Calculated properties

compound, space group, system, theory, remark, result, observed
KBiS2 (potassium bismuth disulfide), "P-3m1, no. 164", -, RPA@r2SCAN, -, formation energy from the elements -0.94 eV/atom, -
YCdRbBr5Cl, "P1, no. 1", +2% axial strain along [001] at fixed cross-section, r2SCAN, without LO-TO splitting, maximum zone-center phonon frequency (no LO-TO splitting) 246 cm-1, -
Cd2BeTe3, "P3m1, no. 156", -, HSE06, -, calculated E_gap 1.90 eV, -
AlGaN2, "R3m, no. 160", (10-10)-plane biaxial strain: +2%, r2SCAN, -, low-frequency dielectric constant 9.2, -
YHBrI, "P6_3mc, no. 186", at p = 1 GPa, vdW-DF-cx, -, calculated E_gap 2.99 eV, -
BeO, P42/mnm, -, MS0, -, cell volume per atom 7.1 Å³/atom, volume 6.97 Å³/atom (diffraction)
Ga7NP3Bi3, "R3m, no. 160", -, r2SCAN+SOC, -, density of electronic states g(E) within roughly 0.4 eV on either side of the Fermi level 0.171 states/eV per atom, -
ZnMg3O4, "R-3m, no. 166", +1.6% axial strain along [1-100] at fixed cross-section, PBEsol, -, calculated smallest valence-to-conduction band gap at the same k-point 3.156 eV, -
CdAu4Ni, "P4/mmm, no. 123", -, PBEsol, without LO-TO splitting, maximum zone-center phonon frequency (no LO-TO splitting) 211 cm-1, -
Ge3CO8, "C2, no. 5", -, r2SCAN, -, electron effective mass 0.64 m₀, -
Si4SnGe3, P1, -, HSE06, -, cell volume per atom 22.7 Å³/atom, -
PbHfO3 (lead hafnium oxide), "R3m, no. 160", -, M11, -, calculated E_gap 9.47 eV, "PbHfO3 (perovskite, Pbam): band gap 3.4 eV (optical measurement)"